Calculations on a two-dimensional crystal of ZrSeS with DFT (r2SCAN) yield a theoretical electronic band gap of 1.12 eV.
With DFT (PBEsol), we obtain for ordered Ge$_{0.25}$Si$_{0.75}$ (P$\bar{4}$m2, no. 115) (-4.5% biaxial strain in the (001) plane) a theoretical electronic band gap of 0.00 eV.
Calculations on Tl2LiFeF6 (P-3m1) with DFT (PBE) (remark: doubtful) yield a theoretical electronic band gap of 1.63 eV.
With DFT (PBEsol), we obtain for GaVO4 (Cmmm) (at 15 GPa) a theoretical electronic band gap of 0.40 eV.
With DFT (r2SCAN), we obtain for In5AgTe3 (P-62m) (on the lattice of Na5AgTe3) a theoretical electronic band gap of 0.00 eV.
Calculations on Au$_{3}$RbPI (P3m1, no. 156) (+3% shear strain between [11-20] and [0001]) with hybrid DFT (HSE06) yield a theoretical electronic band gap of 0.64 eV.
With HSE06@PBE, we obtain for ordered Sn$_{0.5}$Ge$_{1.5}$SiN$_{4}$ (Pm, no. 6) (+1.6% uniaxial strain along [010], other dimensions held) a theoretical electronic band gap of 3.49 eV.
With PBE0, we obtain for ordered BaZr$_{0.5}$Ti$_{0.5}$O$_{3}$ (Fm$\bar{3}$m, no. 225) a theoretical electronic band gap of 4.50 eV. In the lab, BaZr0.5Ti0.5O3 (alloy, Pm-3m) shows a band gap of 3.3 eV (diffuse reflectance).